At the vdW-DF3-opt2 level, Pd$_5$BiSe$_2$ (I4/mmm) shows a formation energy of -0.24 eV per atom.

According to DFT (r2SCAN), BaGaBi$_2$ (C2/m) has a formation energy of -0.53 eV per atom.

According to DFT (r2SCAN), ZrNi6Si6 (P6/mmm) has a formation energy of -0.55 eV per atom.

According to DFT (r2SCAN), Y3SiS2 (Immm) has a formation energy of -1.88 eV per atom.

According to r2SCAN+rVV10, ZnIn$_2$TeSe$_3$ (P2/m) has a formation energy of -0.64 eV per atom.

At the r2SCAN+rVV10 level, Cu$_2$Se$_3$ (Fdd2) shows a formation energy of -0.06 eV per atom.

At the r2SCAN+U level, CaV$_{13}$O$_{18}$ (P1) shows a formation energy of -2.44 eV per atom.

At the r2SCAN+rVV10 level, Ga3AlP4 (I-42m) shows a formation energy of -0.56 eV per atom.

At the DFT (r2SCAN) level, Bi3ScS6 (P21/m) shows a formation energy of -0.82 eV per atom.

At the DFT (r2SCAN) level, V$_2$GeC MAX phase shows a formation energy of -0.54 eV per atom.

According to r2SCAN+rVV10, Ca4Al6O13 (I-43m) has a formation energy of -3.31 eV per atom.

At the DFT (r2SCAN) level, Ti$_3$NbC$_4$ (Cmmm) shows a formation energy of -0.92 eV per atom.

At the DFT (r2SCAN) level, holmium aluminate (HoAlO$_3$) (Pm-3m) shows a formation energy of -3.53 eV per atom.

According to HSE06+D3, defect chalcopyrite CdAl$_2$Te$_4$ has a formation energy of -0.51 eV per atom.

At the HSEsol level, Sr7Mo4O19 (C2/m) shows a formation energy of -2.67 eV per atom.

At the DFT (r2SCAN) level, Y$_3$Zr$_2$Sb$_3$ (P6$_3$/mcm) shows a formation energy of -1.02 eV per atom.

At the hybrid DFT (HSE06) level, TlPbCuAs2S5 (P-1) shows a formation energy of -0.33 eV per atom.

According to DFT (r2SCAN), Ba$_2$In$_2$Bi$_3$ (Cmcm) has a formation energy of -0.65 eV per atom.

According to r2SCAN0, Ca$_3$AgHf$_3$F$_{20}$ (P6$_3$/m) has a formation energy of -3.94 eV per atom.

According to rev-vdW-DF2, moncheite (platinum ditelluride) has a formation energy of -0.38 eV per atom. In the lab, it shows a formation enthalpy of -81 kJ/mol (powder, 298.15 K, calorimetry).

According to DFT (r2SCAN), La$_2$Rh$_4$Zn$_3$ (R-3m) has a formation energy of -0.45 eV per atom.

According to DFT (r2SCAN), β-TaON (P21/c) has a formation energy of -2.18 eV per atom.

At the DFT (r2SCAN) level, Au$_4$Cd (I4/m) shows a formation energy of -0.12 eV per atom.

According to DFT (r2SCAN), KYO$_2$ (R-3m) has a formation energy of -3.02 eV per atom.